Calculated properties

DFT (r2SCAN) gives La2NiOs3 (R-3m) a shear modulus of 34 GPa and a tensile modulus of 96 GPa. DFT (r2SCAN) predicts that Na3GaVO4 (P3m1) has a shear modulus of 26 GPa and a tensile modulus of 70 GPa. r2SCAN+rVV10 predicts that Li3Ti4Pd2Pt2In3Sn (Cm) has a shear modulus of 62 GPa and a tensile modulus of 162 GPa. r2SCAN+U gives CrTaO4 (P2/c) a shear modulus of 101 GPa and a tensile modulus of 263 GPa. In experiments on CrTaO4 (alloy, P42/mnm), the shear modulus is 107 GPa and the Young's modulus is 268 GPa. DFT (r2SCAN) predicts that La2Si2P5H (P2_1) has a shear modulus of 42 GPa and a tensile modulus of 104 GPa. DFT (r2SCAN) gives MgRu2Ir3 (P-62m) a shear modulus of 133 GPa and a tensile modulus of 342 GPa. r2SCAN+rVV10 predicts that RbGaSb4 (Pnma) has a shear modulus of 18 GPa and a tensile modulus of 44 GPa. r2SCAN+rVV10 gives NaAlSn4Ge (P1) a shear modulus of 24 GPa and a tensile modulus of 62 GPa. DFT (r2SCAN) gives MgAl (Pmma) a shear modulus of 27 GPa and a tensile modulus of 70 GPa. DFT-PBEsol gives Sc2O (C2/c) a shear modulus of 65 GPa and a tensile modulus of 163 GPa. DFT-PBEsol gives Li4Ir (I4/m) a shear modulus of 13 GPa and a tensile modulus of 36 GPa. r2SCAN+rVV10 predicts that YIn7N8 (P3m1) has a shear modulus of 49 GPa and a tensile modulus of 132 GPa. DFT-PBEsol predicts that Hf3NH2 (R-3m) has a shear modulus of 86 GPa and a tensile modulus of 222 GPa. DFT (r2SCAN) gives Zr3Os4Al (R-3m) a shear modulus of 106 GPa and a tensile modulus of 275 GPa. DFT (r2SCAN) predicts that YPd3B (Pm-3m) has a shear modulus of 17 GPa and a tensile modulus of 49 GPa. DFT (r2SCAN) gives Fe2RuBe2Si3 (P4/mmm) a shear modulus of 172 GPa and a tensile modulus of 415 GPa.